DFT results

r2SCAN+rVV10 run on HfZr2SnSe8 (No. 12), isolated sheet, layer count 1 finished: formation energy from the elements = -1.19 eV/atom
PBE+D3(BJ) run on RhAsI (No. 156) finished: formation energy from the elements = -0.28 eV/atom
DFT (PBE) run on Ga3TeSe2, sheet finished: formation energy from the elements = -0.51 eV/atom
PBE+D3(BJ) run on Li3AuH4O4 (No. 8), isolated sheet, layer count 1 finished: formation energy from the elements = -1.18 eV/atom
PBE+D3(BJ) run on Cs3CuO (P63/mmc) finished: formation energy from the elements = -0.39 eV/atom
DFT (PBE) run on sodium niobate (No. 161) (remark: doubtful: it includes the strain energy of another functional's geometry) finished: formation energy from the elements = -2.53 eV/atom; vs experiment: NaNbO3 (orthorhombic perovskite, Pbcm): formation enthalpy -1299 kJ/mol (powder, 298 K, oxide melt solution calorimetry with thermochemical cycle)
PET-OMAD-S (machine-learned potential) run on ordered In0.5Ga0.5S0.5Se0.5 (No. 164) (remark: doubtful: it includes the strain energy of another functional's geometry) finished: formation energy from the elements = -0.51 eV/atom
PBE+D3(BJ) run on Hf2ZrTaSe8 (No. 12) finished: formation energy from the elements = -1.19 eV/atom
DFT (PBE) run on PtPdSi (No. 119) finished: formation energy from the elements = -0.69 eV/atom
DFT (PBEsol) run on AgO (P42/mmc) (remark: doubtful) finished: formation energy from the elements = -0.16 eV/atom; vs experiment: AgO (P21/c): formation enthalpy -12 kJ/mol (at 298 K)
SevenNet-0 (machine-learned potential) run on ordered Ge2.5Si0.5N4 (No. 82) finished: formation energy from the elements = -0.22 eV/atom
DFT (PBE) run on Co3Pd2 (No. 139) (remark: doubtful: it includes the strain energy of another functional's geometry) finished: formation energy from the elements = 0.08 eV/atom
revTPSS run on ZnSnS3 (No. 161) (remark: doubtful: it includes the strain energy of another functional's geometry) finished: formation energy from the elements = -0.44 eV/atom
vdW-DF-C09 run on ordered Bi2Se2.5S0.5 (No. 6) finished: formation energy from the elements = -0.45 eV/atom
DFT (PBE) run on TiCoNiAl (No. 99) (remark: doubtful: it includes the strain energy of another functional's geometry) finished: formation energy from the elements = -0.50 eV/atom
DFT (PBEsol) run on Na4H3F (No. 221) finished: formation energy from the elements = -0.83 eV/atom
PET-OMat-S (machine-learned potential) run on ordered In0.5Ga0.5Sb (No. 8) finished: formation energy from the elements = 0.01 eV/atom
WC run on WO3 (P4/nmm) (remark: doubtful: it includes the strain energy of another functional's geometry) finished: formation energy from the elements = -2.16 eV/atom; vs experiment: WO3 (monoclinic, P21/c): formation enthalpy -842.7 kJ/mol (298 K)
optB88-vdW run on scandium zirconate (No. 148) (remark: doubtful: it includes the strain energy of another functional's geometry) finished: formation energy from the elements = -3.77 eV/atom
r2SCAN+D4 run on ordered InSe0.5S0.5 (No. 164) (remark: doubtful: it includes the strain energy of another functional's geometry) finished: formation energy from the elements = -0.70 eV/atom
PET-MAD-S 1.6+D3(BJ) (machine-learned potential) run on InAl2Ga3N6 (P1) finished: formation energy from the elements = -0.93 eV/atom
DFT-LDA run on SnZnSe2 (No. 160) finished: formation energy from the elements = -0.39 eV/atom
revPBE run on Li3Ga2 (No. 166) finished: formation energy from the elements = -0.32 eV/atom
DFT (PBEsol) run on WC-type molybdenum phosphide (remark: doubtful: it includes the strain energy of another functional's geometry) finished: formation energy from the elements = -0.75 eV/atom
DFT (PBE) run on ZrNiSi2 (No. 31) (remark: doubtful: it includes the strain energy of another functional's geometry) finished: formation energy from the elements = -0.64 eV/atom
PET-OMat-S+D3(BJ) (machine-learned potential) run on ordered SrSe0.75S0.25 (No. 221) finished: formation energy from the elements = -2.16 eV/atom
SevenNet-0+D3(BJ) (machine-learned potential) run on ordered Sc0.6Al0.4N (No. 12) finished: formation energy from the elements = -1.75 eV/atom
DFT (PBE) run on Mn2CoAu (No. 123) (remark: not the ground state; doubtful: it includes the strain energy of another functional's geometry) finished: formation energy from the elements = 0.01 eV/atom
MACE-MPA-0 (machine-learned potential) run on CaCu5 (No. 191) finished: formation energy from the elements = -0.13 eV/atom
MACE-MPA-0 (machine-learned potential) run on Y3Ag2 (No. 127) finished: formation energy from the elements = -0.24 eV/atom
AM05 run on Cs4RbCa2As3 (No. 139) finished: formation energy from the elements = -0.66 eV/atom
DFT (PBEsol) run on RuCo2 (No. 12) finished: formation energy from the elements = 0.11 eV/atom